{"formula": "chromium molybdenum fluoride (CrMo3F12)", "sg": "#148", "xc": "PBE", "ΔEf [eV/atom]": -2.33}
{"formula": "SrRh3Pb2", "sg": "P6/mmm", "xc": "r2SCAN", "volume [Å3/atom]": 21.5}
{"formula": "manganese vanadium fluoride (Mn2VF6)", "sg": "#136", "xc": "r2SCAN+U+rVV10", "ρ_calc [g/cm^3]": 3.95, "E_compound − E_competing phases [meV/atom]": 4}
{"formula": "Mn3OF4", "sg": "#15", "xc": "r2SCAN+U", "volume [Å3/atom]": 12.9}
{"formula": "CdI2-type FeI2", "case": "double counting: following, kelvin: 600", "xc": "PBEsol+DMFT at 600 K, paramagnetic", "paramagnetic DFT+DMFT gap [eV]": 3.0, "largest long-time local moment (z component, paramagnetic DMFT) [Bohr magnetons]": 3.9, "highest DMFT-calculated instantaneous local moment along the quantization axis [Bohr magnetons]": 3.89}
{"formula": "zinc fluoride (ZnF2)", "sg": "#122", "xc": "PBE", "magnetic moment per atom [μB per atom]": 0.00}
{"formula": "Cs4PdPb4 intermetallic", "sg": "#15", "xc": "r2SCAN", "magnetic moment per atom [μB per atom]": 0.00}
{"formula": "Na2B2TeO7", "sg": "C2/c", "xc": "r2SCAN", "ΔEf [eV/atom]": -1.97}
{"formula": "Sr2LuO2(BO3)", "sg": "#6", "xc": "HSE06", "volume [Å3/atom]": 14.4}
{"formula": "Hg3Te2At2", "sg": "#199", "xc": "r2SCAN+rVV10", "magnetic moment per atom [μB per atom]": 0.00}
{"formula": "ZrNCl", "sg": "#129", "xc": "r2SCAN+rVV10", "ρ_calc [g/cm^3]": 4.64, "E_compound − E_competing phases [meV/atom]": 198, "energy of cohesion [eV/atom]": 6.02}
{"formula": "ZrGa2 intermetallic", "sg": "#65", "xc": "r2SCAN", "volume [Å3/atom]": 17.7, "expt.": "volume 17.69 Å³/atom (diffraction)"}